Formula	Symmetry	System	Method	Remark	Result	observed
In3GaP4	P-43m	neutral In-on-Ga antisite, 32-atom cell, from the pure elements	PW91	doubtful: it includes the strain energy of another functional's geometry	formation energy E_f 0.48 eV	-
Mg2Ga3AlO8	Cm, No. 8	-	DFT-PBEsol	doubtful: it includes the strain energy of another functional's geometry	formation energy from the elements -2.40 eV atom⁻¹	-
LaYAuCuO4	P-6m2, No. 187	Mn_Cu center, 1 out of 6	DFT-PBEsol	-	ΔE_sub 0.21 eV	-
NbWGe2Si2(010)	Cm, No. 8	4.9 Å thick	rev-vdW-DF2	-	electronic density of states near the Fermi level (within about 0.2 eV) 0.539 states/eV per atom	-
TiW4(0001)	R-3m, No. 166	13.8 Å thick	revPBE	-	electronic density of states near the Fermi level (within about 0.2 eV) 0.674 states/eV per atom	-
CoCu3(111)	Pm-3m, No. 221	8.2 Å thick	DFT-PBE	-	work function Φ 4.90 eV	-
Ge3Si	R-3m	-	DFT-PBE	-	lattice parameter along the a axis 4.016 Å; cell length c 39.32 Å	-
natrite (Na2CO3)	-	-	MACE-MPA-0 (machine-learned potential)	-	cell volume per atom 12.2 Å³ per atom	volume 11.52 Å³/atom (diffraction)
InBNSb	P3m1	(11-20) surface, 3.6 Å film	DFT-PBEsol	-	conduction band minimum below the vacuum level 3.86 eV	-
3R-MoS2	R3m, No. 160	2D form, 3 monolayers	r2SCAN+D3(BJ)	-	cleavage energy 0.46 J m⁻²	-
InAl2Sb3	P1	Mg substituting for Al (site 2 of 4), 1 in 8	MACE-MPA-0 (machine-learned potential)	-	ΔE_sub -0.18 eV	-
Al2NP	P3m1	-	HSEsol	-	computed min. direct gap 0.178 eV	-